Simulation summary

Ti3S4SeTe (P3m1) (at 2 GPa) was studied in GFN1-xTB (tight binding) (remark: doubtful: it relaxed to a cell whose proportions differ from the given one's by over 8%), where its volume equals 17.2 Å³/atom.
GeMn (Pm-3m, cubic) (same cell size and shape as MnSi) was studied in SCAN, where its density of states within about 0.2 eV of the Fermi level equals 0.795 states/eV per atom, its mean Fermi velocity equals 3.375 10⁵ m/s, its spin polarisation near the Fermi level equals -77.21 % and its largest spin moment on one atom equals 0.876 μB. As measured, unstrained GeMn (B20 cubic, P213) has an ordered moment of 1.83 μB (for Mn, 10 K, neutron powder diffraction).
Within HSE, CsAlTe2 (Immm) (at 8 GPa) is found to have a longest distance from Cs to its first shell of neighbours of 3.711 Å and a change in volume of -29.80 %.
Br<sub>4</sub>CdNa<sub>2</sub> (Cmmm, orthorhombic) (-1.5% [001] uniaxial strain) was studied in Hartree-Fock, where its median energy of the optical transitions equals 16.67 eV.
Within r2SCAN+D3(BJ), C<sub>18</sub>H<sub>10</sub>Se<sub>2</sub> (P2<sub>1</sub>/c, monoclinic) (remark: without LO-TO splitting) is found to have a highest zone-center phonon of 3203 cm-1.
Within r²SCAN, Co<sub>7</sub>Ni<sub>2</sub>Y<sub>3</sub> (R-3m, rhombohedral) (remark: doubtful) is found to have a lowest optical phonon at the zone centre (negative if imaginary) of 41.47 cm⁻¹.
O<sub>10</sub>Ru<sub>9</sub> (P-1, triclinic) was studied in r²SCAN, where its density equals 8.478 g/cm³, its mean distance to the nearest neighbour equals 1.990 Å, its lattice constant a equals 5.331 Å, its lattice constant b equals 5.495 Å, its lattice constant c equals 7.758 Å and its mean distance from the Ru site to its 6 nearest neighbours equals 2.221 Å.
Within GGA-PBEsol, BaAu (Pnma) (+1.5% uniaxial strain along [010]) is found to have a density of states within about 0.2 eV of the Fermi level of 0.620 states/eV per atom, an energy relative to the unstrained cell of 0.499 meV/atom and a uniaxial stress, positive in tension of 0.357 GPa.
AlBGa<sub>3</sub>Sb<sub>5</sub> (R3m, rhombohedral) was studied in DFT-LDA, where its formation energy equals 0.05 eV/atom.
Within DFT-LDA, MoPt2 (Immm) (+1% biaxial strain in the (010) plane) is found to have a density of states within about 0.2 eV of the Fermi level of 0.618 states/eV per atom and a mean Fermi velocity of 5.226 10⁵ m/s.
Within PET-OMAD-S (machine-learned potential), AlIn<sub>3</sub>P<sub>2</sub>Sb<sub>2</sub> (P3m1, trigonal) is found to have a volume of 28.3 Å³/atom.
FGeSr (R-3m, rhombohedral) (strained +2.25% in shear between [1-100] and [11-20]) was studied in DSH, where its calculated smallest direct gap equals 1.205 eV.